compound; space group; system; observed; theory; remark; result
rock-salt SiC; Fm-3m; -; -; GGA-PBE; -; density of states within about 0.2 eV of the Fermi energy 0.149 states/eV per atom
Ga7P4As2Sb; R3m; -; -; GGA-PBE; -; E_form -0.32 eV per atom
cubic AlPb2PS6; #225; -; -; GGA-PBEsol; -; "mass density 5.635 g cm⁻³; mean distance to the closest neighbouring atom 2.466 Å; unit-cell parameter a 9.219 Å; mean distance between the aluminum site and the 6 closest atoms 2.355 Å"
tetragonal CuAlF2Cl2; #99; -; -; PBE+D3(BJ); -; E_form -1.75 eV per atom
tetragonal Na5NiSO2; #123; -; -; LDA; doubtful: the average over energy may be far from the value at the Fermi level itself, and can even change the other way; density of states within about 0.2 eV of the Fermi energy 0.611 states/eV per atom
In3AlN2Sb2; Cmm2; at 2 GPa; -; rev-vdW-DF2; -; density of states within about 0.2 eV of the Fermi energy 0.268 states/eV per atom
rhombohedral Ta2NbVC3; #160; at 10 GPa; -; GGA-PBEsol; -; "unit-cell parameter a 3.047 Å; cell parameter along the c axis 29.24 Å; mass density 11.48 g cm⁻³; mean distance to the closest neighbouring atom 2.121 Å; minimum distance from V to its nearest neighbors 2.006 Å; longest V–X distance (X = first-shell neighbor) 2.006 Å"
monoclinic GaAl2P2As; #8; +3% biaxial strain in the (001) plane; -; RPBE; -; calculated direct band gap 1.199 eV
LiAgP2S6; C2; -0.5% biaxial strain in the (010) plane; -; HSE06@PBE; -; calculated direct band gap 2.681 eV
wurtzite CdTe; -; -; CdTe (F-43m): volume 34.01 Å³/atom (diffraction); GGA-PBEsol; -; mean atomic volume 34.4 Å3/atom
Pd; Fm-3m; -; C44 71.73 GPa (cubic, single crystal, 300 K), Poisson's ratio 0.39 (296 K, annealed), longitudinal speed of sound 4.68 km/s (polycrystal), transverse speed of sound 1.9 km/s (fcc), Debye temperature 271 K (calorimetric, limit T to 0 K); SCAN; -; "stiffness matrix element C44 65.92 GPa; ν (Hill average) 0.399; longitudinal sound speed in the polycrystalline material 4.639 km/s; vt (polycrystal) 1.904 km/s; Debye temperature ΘD from the average sound velocity 261.4 K"
MgCdZn2O4; Amm2; +2.4% biaxial strain in the (001) plane, other dimensions held; -; GGA-PBE; -; calculated energy band gap 0.73 eV
B2 CoAl; Pm-3m; +1.5% uniaxial strain along [111]; -; GGA-PBE; -; lowest zone-center optical phonon frequency (negative if imaginary) 300.5 cm⁻¹
trigonal Zr2Si4CGe5; #156; -; -; PET-OMat-S (machine-learned potential); -; "stiffness matrix element C11 73.49 GPa; stiffness matrix element C12 54.75 GPa; stiffness matrix element C13 63.73 GPa; stiffness matrix element C33 172.4 GPa; stiffness matrix element C44 -4.94 GPa"
tetragonal CdAlGaTe4; #82; -; -; SevenNet-l3i5 (machine-learned potential); -; "Hill shear modulus 13.99 GPa; Hill Young's modulus EH 35.20 GPa; stiffness matrix element C11 33.51 GPa; stiffness matrix element C12 14.62 GPa; stiffness matrix element C13 21.10 GPa; stiffness matrix element C33 41.85 GPa"
trigonal AlInGa2O6; #164; -; -; GGA-PBE; -; harmonic mean of the directional hole effective masses 1.614 m_0
cubic ScN; -; -; volume 10.94 Å³/atom (diffraction); LDA+SOC; -; mean atomic volume 10.8 Å3/atom
orthorhombic Cd2HgS3; #44; -2.25% biaxial strain in the (001) plane; -; GGA-PBE; -; "E_strain 3.719 meV per atom; mean in-plane stress σ∥ (positive = tensile) -0.997 GPa"
ScTaO4; I-4m2; -; -; HSE; -; calculated direct band gap 4.469 eV
Sc2TaNbO8; P2; +1.2% uniaxial strain along [100]; -; TPSS; doubtful; harmonic mean of the directional hole effective masses 2.696 m_0
rhombohedral Bi3SbTe6; #160; -; -; HSEsol; -; calculated direct band gap 0.384 eV
Pt2NiCu3; Cm; -3% biaxial strain in the (001) plane, other dimensions held; -; SevenNet-0 (machine-learned potential); -; "E_strain 38.22 meV per atom; mean in-plane stress σ∥ (positive = tensile) -17.26 GPa"
rhombohedral W2CSi; #166; -; -; PET-OMat-S (machine-learned potential); -; lowest zone-center optical phonon frequency (negative if imaginary) 89.45 cm⁻¹
Ag; Fm-3m; at 3 GPa; Ag (Fm-3m) at ambient pressure: volume 17.06 Å³/atom (diffraction); rSCAN; -; mean atomic volume 16.8 Å3/atom
tetragonal Sr2CuO2Br2; #139; +1.5% uniaxial strain along [001]; -; PBE+D3(BJ); -; calculated energy band gap 0.00 eV
rhombohedral HfTi4V2N7; #160; -; -; SevenNet-l3i5 (machine-learned potential); -; K0 319 GPa
monoclinic HfSnS4; #10; -1.5% biaxial strain in the (100) plane; -; PBE+D3(BJ); without LO-TO splitting; highest optical phonon frequency at Γ 336 cm⁻¹
monoclinic IrPtSi2; #11; +1.5% biaxial strain in the (010) plane; -; GGA-PBEsol; -; "unit-cell parameter a 5.502 Å; unit cell dimension b 3.498 Å; cell parameter along the c axis 6.124 Å; mass density 12.49 g cm⁻³; mean distance to the closest neighbouring atom 2.415 Å; minimum distance from Pt to its nearest neighbors 2.451 Å"
PtPdAu6; P4/mmm; +2.4% biaxial strain in the (001) plane, other dimensions held; -; GGA-PBE; -; "density of states within about 0.2 eV of the Fermi energy 0.441 states/eV per atom; mean in-plane stress σ∥ (positive = tensile) 6.452 GPa"
cubic SmScIr4; #216; -; -; PET-OMat-S (machine-learned potential); -; mean atomic volume 17.8 Å3/atom
tetragonal CaZn2Pb2; #129; -; -; PET-OMAD-S (machine-learned potential); -; lowest zone-center optical phonon frequency (negative if imaginary) -40.10 cm⁻¹
diamond (C); -; -3% uniaxial strain along [001], other dimensions held; unstrained C (diamond, Fd-3m): highest zone-centre phonon 1332 cm⁻¹ (single crystal, Raman); LCBOP (force field); without LO-TO splitting; highest optical phonon frequency at Γ 1271 cm⁻¹